First-principles data

* calcite CaCO3 (R-3c): PBE, Reuss's bound, as under hydrostatic pressure B0 70 GPa [observed: bulk modulus = 74 GPa (calcite)]
* beta′-AgMg: r2SCAN+D3 B0 76 GPa [observed: bulk modulus = 66.2 GPa (beta', single crystal, 250 K, from single-crystal elastic constants)]
* bcc barium metal: revPBE B0 8 GPa [observed: bulk modulus = 10.5 GPa (isothermal)]
* Re₂C (#194): r2SCAN+rVV10 B0 434 GPa [observed: bulk modulus = 375 GPa (single crystal, single-crystal XRD under compression)]
* hcp lutecium: DFT-LDA B0 55 GPa [observed: bulk modulus = 47.6 GPa (CRC handbook value)]
* niobium tin carbide MAX phase: rev-vdW-DF2 B0 168 GPa [observed: bulk modulus = 180 GPa (MAX phase)]
* KCN (Pmmn): vdW-DF2, Reuss's bound, as under hydrostatic pressure B0 18 GPa [observed: KCN (cubic, Fm-3m): bulk modulus = 14.3 GPa (single crystal, 298 K, derived from single-crystal elastic constants)]
* spinel tricobalt tetraoxide: PET-OMat, Reuss's bound at 300 K, on a structure that the potential relaxed and DFT didn't B0 186 GPa [observed: bulk modulus = 190.5 GPa (polycrystal, 295 K, resonant ultrasound spectroscopy)]